Calculated properties

PbGe₃ (P3m1, trigonal) | LDA | volume per atom: 25.4 Å^3/atom
LiCdCoF₆ (P-31c, trigonal), spins ferromagnetic | GGA-PBE | volume per atom: 12.5 Å^3/atom
BaTiSe₃ (Amm2, orthorhombic) | r²SCAN | volume per atom: 26.6 Å^3/atom
zinc-blende GaN, at 4.5 GPa | MACE-MPA-0 (machine-learned potential) | volume per atom: 11.4 Å^3/atom [lab value: GaN (P63mc) at ambient pressure: volume 11.52 Å³/atom (diffraction)]
GaB₃As₄ (R3m, rhombohedral) | MACE-MPA-0 (machine-learned potential) | volume per atom: 15.8 Å^3/atom
Cu4InBi (F-43m) | WC | volume per atom: 15.7 Å^3/atom
MgSnO₂ (P4mm, tetragonal), at 2 GPa | PBE+D3(BJ) | volume per atom: 15.9 Å^3/atom
rock-salt NbC (Fm-3m), +0.8% biaxial strain in the (001) plane | GGA-PBEsol | volume per atom: 11.1 Å^3/atom [lab value: unstrained NbC (Fm-3m): volume 11.16 Å³/atom (diffraction)]
Ta₅NbC₃ (Cm, monoclinic), -3% biaxial strain in the (100) plane | PET-MAD-S 1.6 (machine-learned potential) | volume per atom: 13.3 Å^3/atom
ordered In₀.₂₅Ga₀.₂₅Sc₀.₅N (P3m1, trigonal) | r²SCAN | volume per atom: 13.9 Å^3/atom
B2 CoAl, +1% biaxial strain in the (001) plane | CHGNet 0.3.0 (machine-learned potential) | volume per atom: 11.7 Å^3/atom
CoNi (R-3m) | GGA-PBEsol | volume per atom: 10.3 Å^3/atom
Al₂O₃ (R3m, rhombohedral), +1.2% uniaxial strain along [0001] | GGA-PBEsol | volume per atom: 9.1 Å^3/atom [lab value: unstrained Al2O3 (R-3c): volume 8.49 Å³/atom (diffraction)]
zinc-blende InAs, -2% uniaxial strain along [001] | PBE+D3 | volume per atom: 28.6 Å^3/atom [lab value: unstrained InAs (F-43m): volume 27.79 Å³/atom (diffraction)]
B2 NdCd, +1% biaxial strain in the (110) plane | LAK | volume per atom: 33.5 Å^3/atom
CdS (P-6m2, hexagonal) | LDA | volume per atom: 19.8 Å^3/atom [lab value: CdS (F-43m): volume 24.81 Å³/atom (diffraction)]